First-principles data

1. SeO2 (selenium(IV) oxide) (#135): AM05 V/N 15.8 Å³ per atom; vs experimental value: volume = 14.58 Å³/atom (139 K, diffraction)
2. Hg3Se2Br2 (#12): r2SCAN+rVV10 cohesive energy (E_c) 1.95 eV atom⁻¹
3. Zn3P2S8 (P-4n2), on the r2SCAN structure: G₀W₀@PBE calculated electronic band gap 3.90 eV; vs experimental value: band gap = 3.12 eV (optical)
4. monoclinic copper germanium sulphide: rev-vdW-DF2 elastic stiffness coefficient c33 130 GPa, elastic stiffness coefficient c44 26.8 GPa, elastic stiffness coefficient c66 37.7 GPa